Calculated properties

Calculations on ZrSiO$_4$ (space group No. 65) with AM05 yield a theoretical bandgap energy of 1.3 eV. As measured, ZrSiO4 (body-centred tetragonal, I41/amd) has a band gap of 6.5 eV (approximate).
Calculations on zincblende KCl with HSE06@PBE yield a theoretical bandgap energy of 6.0 eV. Experiment gives KCl (rocksalt, Fm-3m) a band gap of 8.4 eV.
Calculations on a sheet of AlIn4GaTe3Se3 (-1.5% biaxial strain in its plane) with r2SCAN (remark: doubtful) yield an E$_{vac}$ − E$_{VBM}$ of 5.8 eV.
Calculations on the gallium oxide Ga$_2$O$_3$ (space group No. 148) with LDA yield a mean atomic volume of 10 Å³ per atom. Measurements on Ga2O3 (C2/m) find a volume of 10.44 Å³/atom (273 K, diffraction).
Calculations on ordered InTe$_{0.5}$Se$_{0.5}$ (space group No. 187) with HSE06 yield a theoretical bandgap energy of 0.7 eV.
Calculations on VNbO4 (space group Cmmm) with PET-OMat-S (machine-learned potential) yield a mean atomic volume of 12 Å³ per atom.
Calculations on intermetallic NiCu$_5$ (space group No. 123) with PBEsol yield a unit-cell edge length a of 2.510 angstrom, a unit-cell parameter c of 10.62 angstrom, a ρ$_{calc}$ of 9.338 g/cm^3, an average nearest-neighbor distance ⟨d$_{NN}$⟩ of 2.492 angstrom, a minimum first-shell distance around Ni of 2.474 angstrom and a maximum distance from Ni to its first-shell neighbors of 2.510 angstrom.
Calculations on CdPbSSe (space group No. 156) with PBE yield a mean atomic volume of 33 Å³ per atom.